Simulation summary

crystal, symmetry, functional, result, experimental value
orthorhombic GeSi2C3, Cmc2_1, HSE06+D3, theoretical minimum direct band gap 3.21 eV; theoretical electronic band gap Eg with SOC included 3.20 eV; crystallographic density Dx 4.33 g/cm³; formation energy ΔEcp relative to the most competing phases 108 meV per atom, -
tetragonal Cu2WS4, P-42m, HSE, theoretical minimum direct band gap 2.72 eV; theoretical electronic band gap Eg with SOC included 2.29 eV, "Cu2WS4 (I-42m): band gap 2.1 eV (powder, diffuse reflectance)"
triclinic BiNb3O10, P-1, HSE, theoretical minimum direct band gap 2.90 eV, -
monoclinic Ba11Sb4Te5, Cc, HSE, theoretical minimum direct band gap 1.69 eV; theoretical electronic band gap Eg with SOC included 1.53 eV, -